HSE06 run on DyO4W (Cmmm, orthorhombic) (remark: doubtful) finished: theoretical band gap = 1.81 eV
HSE06 run on B5N4P (I-4m2, tetragonal) finished: theoretical band gap = 1.39 eV
DD-RSH-CAM run on O4SnSr2 (Pbam, orthorhombic), with the lattice vectors of Ca2SnO4 finished: theoretical band gap = 6.24 eV; vs lab value: unstrained O4SnSr2 (Cmce): optical gap = 4.6 eV (roughly, at an unstated temperature, by optical absorption)
r²SCAN+D4 run on AuAs (Cmcm) finished: theoretical band gap = 0.00 eV
HSE12 run on Co3Zn (P-6m2, hexagonal) finished: theoretical band gap = 0.00 eV
LDA run on Sr2Bi2O7 (Imma), -0.5% biaxial strain in the (010) plane finished: theoretical band gap = 0.43 eV
HSE06 run on Bi2In2O5S (P1, triclinic) finished: theoretical band gap = 2.46 eV
vdW-DF-C09 run on AlGaN2 (R3m, rhombohedral) finished: theoretical band gap = 2.55 eV
r²SCAN+D3(BJ) run on As4Li6LuY (C2/m, monoclinic) finished: theoretical band gap = 0.41 eV
HSE06 run on Mg2PbZnSe4 (I-42m), on the lattice of Mg2HgZnSe4 finished: theoretical band gap = 1.86 eV
HSE06 run on Pb4Cd2Se5Te (P-3m1), -0.75% biaxial strain in the (0001) plane finished: theoretical band gap = 0.72 eV
HSE06 run on Al3GaS4Se2 (Cm, monoclinic), with the lattice vectors of Al3InS4Se2 finished: theoretical band gap = 3.14 eV
HSE06 run on Al3AsInP3 (Amm2, orthorhombic), pressurized to 0.5 GPa finished: theoretical band gap = 1.58 eV
HSE06 run on Pb3S5SeSn3 (Cm, monoclinic), (100) in-plane biaxial strain of +0.75% finished: theoretical band gap = 0.97 eV
HSE06 run on As2CaN4 (Cc, monoclinic) finished: theoretical band gap = 3.55 eV
DSH run on AgAlO2 (P63/mmc, hexagonal), shear strain of +2.25% between the [11-20] and [0001] directions finished: theoretical band gap = 3.34 eV; vs lab value: unstrained AgAlO2 (Pna21): band gap = 2.95 eV (powder)
DD-PBE0 run on CsCaCl3 (P4/mbm) finished: theoretical band gap = 8.67 eV
LDA run on Ba4GeO8Si (Pmn21, orthorhombic) finished: theoretical band gap = 4.28 eV
HSE06 run on AlBeP3Si (Cc, monoclinic) finished: theoretical band gap = 2.18 eV
PBEsol run on AgAuCu2 (P2/m, monoclinic), with the lattice vectors of Pd2AgAu finished: theoretical band gap = 0.00 eV
DD-RSH-CAM run on O4SnTi (Cmmm, orthorhombic) finished: theoretical band gap = 4.62 eV
r²SCAN+D4 run on Ag3PS4 (Pmn21, orthorhombic), (100) in-plane biaxial strain of +1% finished: theoretical band gap = 1.55 eV; vs lab value: unstrained Ag3PS4 (Pmn21): optical gap = 2.43 eV (at room temperature, by diffuse reflectance)
TPSSh run on MgSiO3 post-perovskite (Cmcm) finished: theoretical band gap = 6.23 eV; vs lab value: MgSiO3 (enstatite, Pbca): band gap = 8.8 eV (300 K, normal-incidence specular reflectance)
HSE06 run on AuCsSe2Zn (Cmme, orthorhombic), shear strain of +2.25% between the [001] and [100] directions finished: theoretical band gap = 2.72 eV
LDA run on KLiS2Sn (C2/m, monoclinic), pressurized to 1 GPa finished: theoretical band gap = 1.45 eV
HSE06 run on Ti3O (Cmcm) finished: theoretical band gap = 0.00 eV
r2SCAN run on CdPbSe2 (Pmc21) finished: theoretical band gap = 1.53 eV
HSE06 run on wurtzite InN, (10-10) in-plane biaxial strain of -4.5% finished: theoretical band gap = 0.72 eV; vs lab value: unstrained InN (wurtzite, P63mc): band gap = 0.7 eV (298 K, approximate)
HSE06 run on Ag2SnSeTe2 (Cmc21) finished: theoretical band gap = 0.53 eV
r²SCAN+D3(BJ)-ATM run on Cd2MgO6W (R3, rhombohedral), pressurized to 2.5 GPa finished: theoretical band gap = 3.06 eV
PBEsol run on C5MoSi2W2 (P3m1, trigonal) finished: theoretical band gap = 0.00 eV
HSE06 run on CuHfPd (P4/nmm, tetragonal) finished: theoretical band gap = 0.00 eV